Computed values

We ran GGA-PBEsol on orthorhombic Zr3GeO8 [Pmm2, #25] and found that its electron band mass is 0.49 m_e.
When monoclinic Ba4MnCoO6 [Cc, #9] is calculated with PBE+U, the magnetic moment per atom is 0.2 μ_B/atom.
We ran r²SCAN on rhombohedral NaLuS2 [R-3m, #166] and found that its electron band mass is 0.51 m_e.
We ran GGA-PBEsol on tetragonal Hf3NbO8 [I-42m, #121] and found that its calculated energy gap is 0.0 eV.
Measurements on NiS (R3m) find a volume of 14.02 Å³/atom (diffraction). We ran GGA-PBE on cubic NiS [Fm-3m, #225] and found that its mean atomic volume is 13 A^3/atom.
We ran GGA-PBEsol on Hf2SeSF4 [P4/mmm] (+3.6% shear strain between [001] and [110]) and found that its calculated Eg^dir is 1.095 eV.
We ran HSEsol on a free-standing 2D crystal of Sc2Se2Te (strained +1.2% along both in-plane axes) and found that its ionization energy is 6.3 eV.
We ran GGA-PBE on Co3Si [P63/mmc] (no spin) and found that its average DOS within approximately ±0.2 eV of the Fermi level is 1.075 states/eV per atom.
When α-Mg3Sb2 (under uniaxial strain of +1.6% in the [0001] direction, other dimensions fixed) is calculated with GGA-PBEsol, the lowest zone-centre optic mode frequency (negative when imaginary) is 73.76 cm⁻¹.
We ran GFN1-xTB (tight binding) on orthorhombic In4GaP4As [Imm2, #44] and found that its polycrystalline shear modulus in the Voigt-Reuss-Hill approximation is 24.49 GPa, its Young's modulus E in the Hill approximation is 65.45 GPa, its Poisson's ratio (Voigt–Reuss–Hill average) is 0.336, its Vickers hardness (empirical model) is 3.698 GPa, its isotropic aggregate VP is 4.601 km/s and its shear sound speed (polycrystalline) is 2.285 km/s.
When monoclinic Cd2ZnCl6 [C2/m, #12] ((010) plane strained biaxially by -0.8%) is calculated with HSE06@PBE, the calculated Eg^dir is 5.014 eV.
We ran GGA-PBEsol on Hf4CoIr3Sb4 [P-43m] (+1.5% uniaxial strain along [111]) and found that its mean atomic volume is 20 A^3/atom.
When CsInPb2F6 [R3] is calculated with SevenNet-0 (machine-learned potential), the B0 is 17 GPa.
When trigonal Zr3WMo2N6 [P3m1, #156] (under 20 GPa pressure) is calculated with r²SCAN, the cell parameter a is 2.926 Å, the unit-cell edge length c is 17.05 Å, the density is 9.637 g/cm^3, the mean nearest-neighbour distance is 2.190 Å, the minimum first-shell coordination distance d_min of Mo is 2.155 Å and the largest Mo–ligand distance in the first coordination shell is 2.193 Å.
When rhombohedral TlGaPAs [R3m, #160] is calculated with PET-MAD-S 1.6 (machine-learned potential) (remark: without LO-TO splitting), the highest optical phonon frequency at Γ is 293 cm⁻¹.
When rhombohedral CrFeO3 [R32, #155] is calculated with revPBE, the magnetic moment per atom is 0.0 μ_B/atom.
We ran HSE03 on a free-standing 2D crystal of LaYGeI2 (remark: doubtful) and found that its ionization energy is 4.7 eV.
We ran GGA-PBEsol on cubic BaSnSO6 [F-43m, #216] and found that its mean atomic volume is 12 A^3/atom.
When NaCl-type LuBi (-0.8% axial strain in the [111] direction) is calculated with GGA-PBEsol, the lowest zone-centre optic mode frequency (negative when imaginary) is 119.9 cm⁻¹.
When monoclinic CoPtSi2 [Pm, #6] (under 3 GPa pressure) is calculated with PET-OMat-S (machine-learned potential), the mean atomic volume is 13 A^3/atom.
We ran GGA-PBE on β-TaNO [P2_1/c, #14] (+3% axial strain in the [100] direction) and found that its electron band mass is 1.16 m_e.
We ran LDA on hexagonal AgNiZn [P-62m, #189] and found that its average DOS within approximately ±0.2 eV of the Fermi level is 0.426 states/eV per atom.
When trigonal B2AlP2As [P3m1, #156] is calculated with GW (G0W0@PBE), the calculated Eg^dir is 2.359 eV.
When monoclinic NbTaAl6 [C2/m, #12] ((001) plane strained biaxially by -1%) is calculated with GGA-PBE, the largest Al–ligand distance in the first coordination shell is 2.902 Å and the strain along the (001) plane normal is 0.576 %.